DFT results

[r2SCAN+rVV10] RhTa9O24 (space group P1): formation energy per atom = -2.96 eV/atom
[r²SCAN] ScTi2B4C (space group R-3m): formation energy per atom = -1.00 eV/atom
[r²SCAN] Pr3HfAs2F7 (space group P-3m1): formation energy per atom = -3.54 eV/atom
[r²SCAN] FeCoBeAl (space group P4mm): formation energy per atom = -0.24 eV/atom
[r²SCAN] HfZrO (space group P21/c): formation energy per atom = -1.94 eV/atom
[r2SCAN+U] CrTiVO6 (space group P42nm): formation energy per atom = -2.63 eV/atom
[r²SCAN] Fe6Co (space group R-3m): formation energy per atom = -0.07 eV/atom
[r²SCAN] Li3CuS8 (space group R-3): formation energy per atom = -0.49 eV/atom
[r²SCAN] Lu2ScTcC4 (space group Immm): formation energy per atom = -0.49 eV/atom
[r²SCAN] MnFeGe2 (space group P21): formation energy per atom = 0.02 eV/atom
[r²SCAN] BaGe (space group Cmcm): formation energy per atom = -0.72 eV/atom
[r²SCAN] ZnGeTeO6 (space group P321): formation energy per atom = -1.40 eV/atom
[HSE] LaSmO2Te (space group I4mm): formation energy per atom = -3.14 eV/atom
[r2SCAN+rVV10] RuO2 (space group I4/m): formation energy per atom = -1.07 eV/atom; vs measured: RuO2 (P42/mnm): formation enthalpy = -305.1 kJ/mol (298 K, Kubaschewski thermochemical tables)
[r2SCAN+rVV10] Rb2BaSnTe4 (space group P2_12_12_1): formation energy per atom = -1.13 eV/atom
[r²SCAN] NiPdO3 (space group R-3): formation energy per atom = -0.80 eV/atom